{"compound": "C₂H₇N₃O₂", "space_group": "P1̄", "system": "at 2 GPa", "method": "r2SCAN+D3(BJ)", "CBM effective mass [m₀]": 2.90}
{"compound": "MoNi7", "space_group": "Fm-3m", "system": "-4.5% biaxial strain in the (001) plane, other dimensions held", "method": "EAM (force field)", "strain energy [meV per atom]": 61.12, "mean biaxial stress (tension positive) [GPa]": -21.60}
{"compound": "AgCdGaTe2Se", "space_group": "Cc", "system": "+1.5% biaxial strain in the (100) plane", "method": "DFT (PBEsol)", "strain energy [meV per atom]": 3.295, "mean biaxial stress (tension positive) [GPa]": 1.235}
{"compound": "intermetallic Co₅Ni₂", "space_group": "C2/m", "method": "EAM (force field)", "remark": "without LO-TO splitting", "highest-frequency Γ mode without LO–TO splitting [cm^-1]": 296}
{"compound": "SrNiF₆ (strontium nickel fluoride)", "space_group": "R3̄", "method": "M06-SX", "CBM effective mass [m₀]": 3.69}
{"compound": "C₇H₈N₄S", "space_group": "P2₁", "system": "(001) plane strained biaxially by -1%", "method": "HSE06+D3", "volume per atom [Å^3/atom]": 10.0, "observed": "unstrained C7H8N4S (P21): volume 10.49 Å³/atom (296 K, diffraction)"}
{"compound": "intermetallic CrPtPdNi", "space_group": "P2/m", "method": "LAK", "average DOS within approximately ±0.4 eV of the Fermi level [states/eV per atom]": 0.765, "spin polarization around the Fermi energy [%]": -13.22, "largest single-site spin moment (m_max) [μ_B]": 3.516}
{"compound": "LiTaRhTl", "space_group": "F-43m", "method": "DFT-LDA", "computed E_g [eV]": 1.14}
{"compound": "intermetallic MgRuPtIn", "space_group": "P4/mmm", "method": "DFT (PBEsol)", "volume per atom [Å^3/atom]": 16.0}
{"compound": "Sc2ZrO", "space_group": "P63/mmc", "method": "r2SCAN meta-GGA", "enthalpy of formation [eV per atom]": -1.61}
{"compound": "ScHf₂NbC₄ (scandium hafnium niobium carbide)", "space_group": "P2/m", "method": "PET-OMAD-S (machine-learned potential)", "Hill shear modulus [GPa]": 159.0, "Hill Young's modulus E_H [GPa]": 387.2, "isotropic Poisson ratio (VRH)": 0.218, "aggregate compressional wave velocity V_P [km/s]": 6.807, "polycrystalline transverse sound velocity [km/s]": 4.089, "Debye temperature derived from elastic moduli [K]": 590.6}
{"compound": "Ge₄SSe₃", "space_group": "Pm", "system": "uniaxial [010] strain of -1%", "method": "GW (G0W0@PBE)", "computed smallest direct gap [eV]": 1.230}
{"compound": "HfTe₂ (hafnium telluride)", "space_group": "P6₃mc", "system": "(0001) plane strained biaxially by +1.6%", "method": "rev-vdW-DF2", "average DOS within approximately ±0.2 eV of the Fermi level [states/eV per atom]": 0.276, "strain energy [meV per atom]": 3.307, "mean biaxial stress (tension positive) [GPa]": 1.152}
{"compound": "KCs₂HS₂O₈", "space_group": "C2/m", "method": "DFT (PBEsol)", "remark": "doubtful", "m_h* (harmonic average over directions) [m₀]": 5.492}
{"compound": "Sc₆In₂N (scandium indium nitride)", "space_group": "Fm3̄m", "method": "DFT (PBEsol)", "volume per atom [Å^3/atom]": 19.6}
{"compound": "Hf₃Pt₂NiSi₃ (hafnium platinum nickel silicide)", "space_group": "P3m1", "method": "SCAN", "enthalpy of formation [eV per atom]": -1.13}